Simulation summary

In experiments on NbSe2 (P63/mmc), the work function is 5.9 eV. We ran DFT (LDA) on a freestanding sheet of NbSe2 [P6_3/mmc, no. 194] (4-layer) and found that its work function is 5.84 eV.
We ran DFT (LDA) on a freestanding sheet of ScCuAsCl [R3m, no. 160] (2-layer) (remark: doubtful) and found that its work function is 3.88 eV.
When the (100) surface of MnCoSi [Pnma] (8.4 Å film) is calculated with DFT (PBEsol), the work function is 4.13 eV.
We ran DFT (PBE) on a (10-10)-oriented surface of CuAuSb2 [P-3m1, no. 164] (3.7 Å thick film) and found that its work function is 3.99 eV.
We ran PBE+D3(BJ) on a freestanding sheet of Ce2TeI2 [R-3m, no. 166] (2-layer) and found that its work function is 3.79 eV.
Measurements on NbC (Fm-3m) find a work function of 3.8 eV. When the (001) surface of rock-salt NbC [Fm-3m] (9.0 Å film) is calculated with DFT (PBE), the work function is 3.57 eV.
When an aluminum dopant on a germanium site (AlGe) (next to 2 S and 1 Se) in a sheet of Ge2SSe (x_Al = 6.25%) is calculated with DFT (PBE) (remark: doubtful), the work function is 3.97 eV.
When a (010)-oriented surface of NiPtCoFe3 [Amm2, no. 38] (5.6 Å thick film) is calculated with DFT (PBE), the work function is 4.74 eV.
When a (100)-oriented surface of ThCr2Si2-type Ir2YSi2 (10.0 Å thick film) is calculated with DFT (LDA), the work function is 4.65 eV.
We ran DFT (r2SCAN) on a (001)-oriented surface of NiAsSe [P2_13, no. 198] (8.8 Å thick film) and found that its work function is 4.96 eV.
When a (001)-oriented surface of pyrite-type PtSb2 (9.7 Å thick film) is calculated with DFT (PBEsol), the work function is 4.68 eV.
We ran hybrid DFT (HSE06) on As substituting for Se (6-fold site) in a sheet of Sb4SSe2Te3 (1 in 4) (remark: doubtful) and found that its work function is 5.17 eV.
We ran DFT (PBEsol) on a (001)-oriented surface of Ni5Pd [P2/m, no. 10] (12.2 Å thick film) and found that its work function is 5.19 eV.
We ran DFT (PBEsol) on the (110) surface of NbP [I41md] (5.9 Å film) and found that its work function is 3.87 eV.
When the (11-20) surface of CoAgAs2 [P-3m1] (3.8 Å film) is calculated with DFT (LDA), the work function is 4.78 eV.
When the (010) surface of PtNiGe2 [P21/c] (14.8 Å film) is calculated with DFT (PBEsol), the work function is 4.67 eV.
We ran DFT (PBEsol) on a (10-10)-oriented surface of AuPd [R-3m, no. 166] (4.9 Å thick film) and found that its work function is 5.54 eV.
We ran DFT (r2SCAN) on the (010) surface of VWSi4 [Cmmm] (15.6 Å film) and found that its work function is 4.44 eV.
When a (100)-oriented surface of Pt2GeSi [Pmn2_1, no. 31] (7.3 Å thick film) is calculated with DFT (PBE), the work function is 4.73 eV.
When a (001) surface slab of CrO2 (approximately 7 Å thick, with S on the outermost O sites) is calculated with WC, the work function is 5.35 eV.
When a (111) surface slab of Fe (approximately 8 Å thick, with Mn on the outermost Fe sites) is calculated with DFT (PBEsol) (remark: doubtful), the work function is 5.31 eV.
We ran DFT (PBE) on a (11-20)-oriented surface of NbTaP2 [P-6m2, no. 187] (6.6 Å thick film) and found that its work function is 4.14 eV.
We ran DFT (PBE) on a (0001) film of Cu2Al3 (about 10 Å thick, with Sn for the outermost Al) and found that its work function is 4.16 eV.
When a (001) film of CuAuSn (about 13 Å thick ({001} on the underlying tetragonal axes), with In for the outermost Sn) is calculated with DFT (PBE), the work function is 4.23 eV.